Computed values

Calculations on Sr2BiBr2 in I4/mmm with PBEsol (remark: without LO-TO splitting) yield an ω_max(Γ) of 173 cm-1.
Calculations on PtZnAg2 in P4mm with MACE-MPA-0 (machine-learned potential) (remark: without LO-TO splitting) yield an ω_max(Γ) of 170 cm-1.
With HSE06, we obtain for PbCdSn2Se4 in C2/m (-1.5% (010) biaxial strain) (remark: without LO-TO splitting) an ω_max(Γ) of 158 cm-1.
With PET-OMAD-S (machine-learned potential), we obtain for BaSrMo2O8 in Pm (+0.8% (100) biaxial strain) (remark: without LO-TO splitting) an ω_max(Γ) of 900 cm-1. Experiment gives unstrained BaSrMo2O8 (alloy, I41/a) a highest zone-centre phonon of 892 cm⁻¹ (FT-Raman).